Calculated properties

- rhombohedral CdI$_{6}$K$_{2}$Sn [R3]: HSE06 lattice constant a 8.404 Å, cell length c 21.21 Å, density ρ 4.111 g/cm3, mean distance to the closest neighbouring atom 3.128 Å, d$_{min}$(Cd–first shell) 2.948 Å, d$_{max}$ from Cd to its first coordination shell 3.116 Å
- orthorhombic CoMnTi$_{6}$ [Pmmm]: r²SCAN mean atomic volume 15.0 Å³ per atom
- monoclinic Ru$_{3}$Si$_{4}$ [C2/m]: SevenNet-l3i5 (machine-learned potential) mean atomic volume 14.5 Å³ per atom
- InWN3 [Pmc21]: SG4 optical absorption threshold at 10 per micron 1.884 eV, optical reflectance for 589 nm light 43.24 %, refractive index at 589 nm 4.640, imaginary refractive index (589 nm) 0.942, refractive index at 193 nm 2.190, imaginary refractive index (193 nm) 1.886
- trigonal BiGeLaN$_{2}$O$_{2}$ [P3m1], on the lattice of LaLuGeN2O2: HSE06 theoretical E$_{g}$^dir 2.366 eV
- hexagonal Au$_{2}$Ta [P6/mmm]: HSE06 ΔH$_{f}$ -0.03 eV per atom
- cubic AuO$_{6}$ScSr$_{2}$ [Fm$\bar{3}$m]: SCAN (remark: doubtful) m$_{e}$* 0.52 m_0
- tetragonal HgK$_{2}$Se$_{4}$Sn [I$\bar{4}$2m]: PBEsol ΔH$_{f}$ -0.72 eV per atom
- orthorhombic CuPo$_{2}$Rb$_{2}$ [Ibam], +0.5% biaxial strain in the (001) plane: r²SCAN mean atomic volume 40.6 Å³ per atom
- trigonal Al$_{2}$Ga$_{4}$PSb$_{5}$ [P3m1], +2.25% uniaxial strain along [1-100]: HSE06 theoretical E$_{g}$^dir 0.262 eV
- Au [Cmcm]: HSE06 (remark: doubtful) mean atomic volume 17.6 Å³ per atom [experiment: Au (Fm-3m): volume = 16.88 Å³/atom (293 K, diffraction)]
- orthorhombic ordered VCl$_{0.5}$I$_{2.5}$ [Amm2]: rev-vdW-DF2 mean atomic volume 32.8 Å³ per atom
- rhombohedral As$_{2}$CuK$_{5}$ [R$\bar{3}$m]: PET-OMat-S (machine-learned potential) ΔH$_{f}$ -0.34 eV per atom
- triclinic C$_{5}$H$_{4}$P$_{2}$O$_{3}$Te$_{2}$ [P$\bar{1}$]: r²SCAN+D3(BJ) m$_{e}$* 3.42 m_0
- trigonal AlGeS$_{3}$ [P$\bar{3}$1m]: r²SCAN+D3(BJ) ΔH$_{f}$ -0.81 eV per atom
- Ge6SSeTe4 [P-3m1, no. 164]: MACE-MPA-0 (machine-learned potential) B$_{0}$ 53 GPa
- tetragonal Gd$_{3}$OTi [P$\bar{4}$m2], on the lattice of Gd3ZrO: PBEsol (remark: doubtful) density of states within about 0.4 eV of the Fermi energy 1.192 states/eV per atom, G$_{H}$ 38.93 GPa, Young's modulus (Voigt–Reuss–Hill average) 97.72 GPa, elastic stiffness constant C$_{11}$ 102.5 GPa, elastic stiffness constant C$_{12}$ 44.06 GPa, elastic stiffness constant C$_{13}$ 48.89 GPa
- elemental ruthenium (Ru), +1.5% uniaxial strain along [11-20]: SevenNet-0 (machine-learned potential) mean atomic volume 14.0 Å³ per atom [experiment: unstrained Ru (P63/mmc): volume = 13.55 Å³/atom (diffraction)]
- monoclinic Ag$_{2}$Cd$_{2}$GaIn [Pm], +1.2% biaxial strain in the (001) plane: HSE06 (remark: doubtful: it relaxed to a cell whose proportions differ from the given one's by over 8%) density of states within about 0.2 eV of the Fermi energy 0.290 states/eV per atom, E$_{strained}$ − E$_{unstrained}$ 1.991 meV per atom, half-trace of the in-plane stress tensor (compression negative) 1.229 GPa
- tetragonal Cr$_{2}$Ge$_{2}$Sc [I4/mmm]: HSE06 mean atomic volume 17.4 Å³ per atom
- tetragonal Ba$_{2}$MnO$_{6}$Se [P4/mmm]: PBEsol (remark: not the ground state) ΔH$_{f}$ -1.96 eV per atom
- hexagonal scandium monophosphide (ScP) [P6$_{3}$/mmc]: PET-OMat-S (machine-learned potential) softest optical mode frequency at q = 0 (negative if unstable) 149.6 cm⁻¹
- Sr2CaPBi [P4/mmm]: PBEsol B$_{0}$ 35 GPa
- hexagonal Ga$_{2}$Y [P6/mmm]: HSE06 density of states within about 0.2 eV of the Fermi energy 0.325 states/eV per atom, average Fermi velocity 7.626 10⁵ m/s
- tetragonal FeMn$_{3}$Si$_{4}$Y$_{2}$ [P$\bar{4}$m2], +4.5% shear strain between [001] and [110]: LDA net magnetic moment μ 0.58 μB per atom
- rhombohedral F$_{3}$O$_{4}$SbSn$_{3}$ [R3]: r²SCAN mean atomic volume 17.7 Å³ per atom
- RbKBa2Sb2 [P-6m2]: SevenNet-l3i5 (machine-learned potential) G$_{H}$ 8.34 GPa, Young's modulus (Voigt–Reuss–Hill average) 21.91 GPa, elastic stiffness constant C$_{11}$ 33.13 GPa, elastic stiffness constant C$_{12}$ 18.69 GPa, elastic stiffness constant C$_{13}$ 10.44 GPa, elastic stiffness constant C$_{33}$ 32.72 GPa
- molybdenum (Mo), -2.25% biaxial strain in the (111) plane, other dimensions held: r²SCAN-L theoretical bandgap energy 0.00 eV [experiment: unstrained Mo (Im-3m): band gap = 0 eV (a metal, no gap)]
- monoclinic AlNi$_{6}$Tl$_{3}$Y$_{2}$ [C2/m]: PBEsol density of states within about 0.4 eV of the Fermi energy 0.856 states/eV per atom
- trigonal CdCl$_{6}$CsSc [P312]: HSE06 lattice constant a 6.761 Å, cell length c 7.727 Å, density ρ 2.730 g/cm3, mean distance to the closest neighbouring atom 2.632 Å
- tetragonal BaCuO$_{4}$P [I$\bar{4}$]: SevenNet-l3i5 (machine-learned potential) mean atomic volume 17.0 Å³ per atom
- SrY4Ag5 [P4/mmm]: PBEsol density ρ 6.822 g/cm3, mean distance to the closest neighbouring atom 3.102 Å, lattice constant a 3.604 Å, cell length c 18.42 Å, average distance from the Y site to its 14 nearest neighbors 3.319 Å